Computed values

[r2SCAN+rVV10, Reuss's bound, as under hydrostatic pressure] smithsonite (ZnCO3) (R-3c): B0 = 136 GPa; vs observed: bulk modulus = 124 GPa (compression equation of state)
[hybrid DFT (HSE06)] tetragonal thorium oxyselenide (P4/nmm), on the r2SCAN structure: computed energy band gap = 1.61 eV; vs observed: band gap = 1.65 eV (single crystal, single-crystal optical absorption)
[DFT (r2SCAN)] Pb7Bi4Se13 (C2/m): lattice parameter a = 14.201 Å, b = 4.254 Å, cell parameter along the c axis = 23.876 Å, β angle = 96.79 degrees; vs observed: a = 13.991, b = 4.262, c = 23.432 Å (300 K, on the paper's own axes)
[PBE0] orthorhombic ZnHo2BaO5 (Pnma) (remark: 4f levels left out): computed minimum direct energy gap = 5.44 eV
[DFT (LDA)] CdI2-type iron(II) iodide: net spin moment = 0.00 μB/atom
[BEEF-vdW] Re2P (Pnma): average volume per atom = 13.8 Å^3/atom; vs observed: volume = 13.62 Å³/atom (diffraction)
[r2SCANh] NdAlO3 (R-3c): ΔEf = -3.62 eV per atom; vs observed: formation enthalpy = -1794.1 kJ/mol (perovskite, 298 K)
[revPBE] B32 lithium aluminide: average volume per atom = 16.4 Å^3/atom